Calculated properties

Crystal & Space group & Case & Theory & Remark & Result & lab value \\
\hline
Mg5La3Ca & #6 & - & r2SCAN meta-GGA & - & volumetric mass density 3.59 g/cm3; signed distance to the hull of all other phases (positive above) 26 meV per atom; E_coh 2.60 eV per atom; D(EF) 0.78 per eV per atom & - \\
NbBiO4 & #152 & - & r2SCAN meta-GGA & - & formation energy from the elements -2.15 eV per atom & - \\
Nb2AlScTe6 & #44 & - & r²SCAN+rVV10 & - & formation energy from the elements -0.74 eV per atom & - \\
Cs4Sb2IBrCl10 & P4/mmm & gap: HSE06, wavelength: 1064, thickness: 500 & r²SCAN with independent particles and HSE06's gap, at long wavelengths & - & zero-frequency IPA refractive index n(0) 2.08; static birefringence Δn (IPA) 0.240 & - \\
Er2LuC2 & P-3m1 & - & r2SCAN meta-GGA & 4f moments left out; the magnetic order is undecided & largest local moment 0.06 μ_B; μ0M 0.08 T; unsigned degree of spin polarisation at EF 10 % & - \\
PdDy2GeO6 & #14 & - & r2SCAN meta-GGA & - & formation energy from the elements -2.60 eV per atom & - \\
breathing pyrochlore Cr4InCuS8 & - & - & HSE06 hybrid DFT & - & calculated Eg (direct) 1.84 eV & - \\
V3MnO6 & #1 & - & r²SCAN+U & - & calculated Eg (direct) 0.54 eV & - \\
Al6Ge & Amm2 & - & r2SCAN meta-GGA & - & formation energy from the elements 0.02 eV per atom & - \\
LaCoO3 & P-1 & - & r²SCAN+U & - & V/N 11.5 A^3/atom & LaCoO3 (Pm-3m): volume 11.15 Å³/atom (diffraction) \\
MgGa2GeO6 & R3 & - & r2SCAN meta-GGA & - & calculated VBM–CBM gap 3.75 eV & - \\
Fe4BaO7 & #59 & - & r2SCAN meta-GGA & - & V/N 13.1 A^3/atom & Fe4BaO7 (P63/m): volume 13.27 Å³/atom (diffraction) \\